Formula  Space group  System  Method  Remark  Result  expt.
Sn2CdAs2  #141  -  r²SCAN+rVV10  -  K_0 53 GPa  -
Zr2IrZn  Fm-3m  -  r2SCAN meta-GGA  -  K_0 155 GPa  -
Cr5B3  #140  -  r2SCAN meta-GGA  -  atomic volume 9.0 Å³/atom  volume 9.91 Å³/atom (diffraction)
gallium(III) telluride  #9  -  HSE06 hybrid DFT  -  theoretical minimum vertical gap between the valence and conduction bands 1.54 eV; theoretical band-gap energy (incl. SOC) 1.15 eV  Ga2Te3 (F-43m): band gap 1.1 eV (298 K)
GaFeMn  #194  (0001) slab  r2SCAN meta-GGA  perhaps lowered by a distortion  specific surface energy 1.63 J/m2  -
LaSi3N5  P212121  -  r2SCAN meta-GGA  -  magnetization M 0.00 μB/atom  -
La2SbTe3  #115  (111) slab  r²SCAN+rVV10  -  specific surface energy 0.66 J/m2  -
RaBe(AsO4)F  Cc  -  G0W0@r²SCAN  -  theoretical G0W0 band gap 7.79 eV  -
Ge4SiSe6  #9  -  HSE06 hybrid DFT  -  theoretical bandgap energy 1.69 eV  -
CdLi2GeS4  #31  V_S^{0}, S-rich  r²SCAN+rVV10  -  formation energy 2.33 eV  -
olivine ScLiGeO4  -  -  HSE06 hybrid DFT  -  formation energy from the elements -2.59 eV per atom  -
Ti3Ga2N  P4132  -  DFT (PBEsol)  -  shear modulus 108 GPa; modulus of elasticity in tension 268 GPa  -
TeSe2O6  #14  -  r²SCAN+rVV10  -  atomic volume 15.8 Å³/atom  -
Ti4MgN5  #87  -  r2SCAN meta-GGA  100% if the elements aren't told apart  largest {hkl} Wulff area fraction 66.6 %  -
MgZrGa2  P4/mmm  -  r2SCAN meta-GGA  -  crystallographic density D_x 5.94 g/cm³; E_hull (compound itself excluded from the hull) 5 meV/atom; cohesive energy 3.75 eV per atom; DOS(E_F) 0.27 per eV per atom  -
NbTa2B4  #71  -  r2SCAN meta-GGA  -  magnetization M 0.00 μB/atom  -